Calculated properties

According to MACE-MPA-0 (machine-learned potential), Zr2Ti2PbGa [I4mm] (remark: without LO-TO splitting) has a highest phonon wavenumber at q = 0 (without LO–TO splitting) of 221 cm-1.
At the PET-OMat-S (machine-learned potential) level, Cd2HgZnSe4 [Cm] (+0.8% biaxial strain in the (001) plane) (remark: without LO-TO splitting) shows a highest phonon wavenumber at q = 0 (without LO–TO splitting) of 189 cm-1.
At the PET-OMAD-S (machine-learned potential) level, SrAl2C2 [P-3m1] (remark: without LO-TO splitting) shows a highest phonon wavenumber at q = 0 (without LO–TO splitting) of 543 cm-1.
According to DFT (PBEsol), tetragonal Zr<sub>3</sub>In<sub>2</sub>Zn [P4/mmm, no. 123] (remark: without LO-TO splitting) has a highest phonon wavenumber at q = 0 (without LO–TO splitting) of 197 cm-1.
According to MACE-MPA-0+D3(BJ) (machine-learned potential), C5N4 [R3c] (at 2 GPa) (remark: without LO-TO splitting) has a highest phonon wavenumber at q = 0 (without LO–TO splitting) of 2330 cm-1.
At the MACE-MPA-0 (machine-learned potential) level, monoclinic In<sub>2</sub>Ti<sub>2</sub>O<sub>7</sub> [C2/m, no. 12] (remark: without LO-TO splitting) shows a highest phonon wavenumber at q = 0 (without LO–TO splitting) of 811 cm-1.
According to r2SCAN meta-GGA, trigonal InAl<sub>2</sub>N<sub>3</sub> [P-3m1, no. 164] (+2% [1-100] uniaxial strain) (remark: without LO-TO splitting) has a highest phonon wavenumber at q = 0 (without LO–TO splitting) of 722 cm-1.
According to MACE-MPA-0 (machine-learned potential), rhombohedral MgCdPd<sub>3</sub>Si [R3m, no. 160] (uniaxial ε_[1-100] = +1.6%, ε<sub>⊥</sub> = 0) (remark: without LO-TO splitting) has a highest phonon wavenumber at q = 0 (without LO–TO splitting) of 318 cm-1.
According to r2SCAN meta-GGA, antiperovskite Ni<sub>3</sub>ZnC (biaxially strained by +0.8% in the (001) plane) (remark: without LO-TO splitting) has a highest phonon wavenumber at q = 0 (without LO–TO splitting) of 625 cm-1.
According to MACE-MPA-0 (machine-learned potential), tetragonal AuAlTe<sub>2</sub> [I-42d, no. 122] (in the unit cell of AuGaTe<sub>2</sub>) (remark: without LO-TO splitting) has a highest phonon wavenumber at q = 0 (without LO–TO splitting) of 281 cm-1.
At the r2SCAN meta-GGA level, fluorite-type FeSi<sub>2</sub> (biaxially strained by +1% in the (111) plane) (remark: without LO-TO splitting) shows a highest phonon wavenumber at q = 0 (without LO–TO splitting) of 320 cm-1.
At the r2SCAN meta-GGA level, tetragonal NbPd [P4/nmm, no. 129] (remark: without LO-TO splitting) shows a highest phonon wavenumber at q = 0 (without LO–TO splitting) of 228 cm-1.
According to DFT (PBEsol), cubic MgScIrPt [F-43m, no. 216] (remark: without LO-TO splitting) has a highest phonon wavenumber at q = 0 (without LO–TO splitting) of 312 cm-1.
At the HSE12s level, monoclinic CaZnP [C2/m, no. 12] (+3% [010] uniaxial strain) (remark: without LO-TO splitting) shows a highest phonon wavenumber at q = 0 (without LO–TO splitting) of 286 cm-1.
At the DFT-LDA level, GeSe [R-3m] (+2.4% shear strain between [1-100] and [11-20]) (remark: without LO-TO splitting) shows a highest phonon wavenumber at q = 0 (without LO–TO splitting) of 256 cm-1. In the lab, unstrained GeSe (gamma, hexagonal layered, P63mc) shows a highest zone-centre phonon of 269 cm⁻¹ (Raman spectroscopy).
At the r2SCAN meta-GGA level, tetragonal Cd<sub>4</sub>MgSe<sub>5</sub> [I-4m2, no. 119] (in the unit cell of Cd<sub>4</sub>MgS<sub>5</sub>) (remark: without LO-TO splitting) shows a highest phonon wavenumber at q = 0 (without LO–TO splitting) of 349 cm-1.
According to DFT-LDA, Pb2SnSTe2 [P3m1] (+1.6% biaxial strain in the (0001) plane, other dimensions held) (remark: without LO-TO splitting) has a highest phonon wavenumber at q = 0 (without LO–TO splitting) of 173 cm-1.
According to DFT (PBEsol), tetragonal Mo<sub>2</sub>IrRh [P4/mmm, no. 123] (remark: without LO-TO splitting) has a highest phonon wavenumber at q = 0 (without LO–TO splitting) of 205 cm-1.
According to PET-OMat-S (machine-learned potential), hexagonal WTaTiC<sub>3</sub> [P-6, no. 174] (remark: without LO-TO splitting) has a highest phonon wavenumber at q = 0 (without LO–TO splitting) of 649 cm-1.
At the DFT (PBEsol) level, orthorhombic TiAl<sub>3</sub> [Pmmm, no. 47] (remark: without LO-TO splitting) shows a highest phonon wavenumber at q = 0 (without LO–TO splitting) of 334 cm-1.
According to HSE06 hybrid DFT, In4AlPAs4 [R3m] (-1% uniaxial strain along [11-20]) (remark: without LO-TO splitting) has a highest phonon wavenumber at q = 0 (without LO–TO splitting) of 366 cm-1.
According to rev-vdW-DF2, cubic Cu<sub>3</sub>N (remark: without LO-TO splitting) has a highest phonon wavenumber at q = 0 (without LO–TO splitting) of 626 cm-1. In the lab, Cu3N (cubic anti-ReO3, Pm-3m) shows a highest zone-centre phonon of 629.1 cm⁻¹ (film, FTIR reflectivity and transmissivity).
At the r2SCAN meta-GGA level, HfGe3Si2N8 [R3m] (remark: without LO-TO splitting) shows a highest phonon wavenumber at q = 0 (without LO–TO splitting) of 1005 cm-1.
According to r2SCAN meta-GGA, HgTe [P3221] (remark: without LO-TO splitting) has a highest phonon wavenumber at q = 0 (without LO–TO splitting) of 177 cm-1. When HgTe (zinc blende, F-43m) is measured, the highest zone-centre phonon is 116 cm⁻¹ (film, 1.5 K, resonant Raman scattering).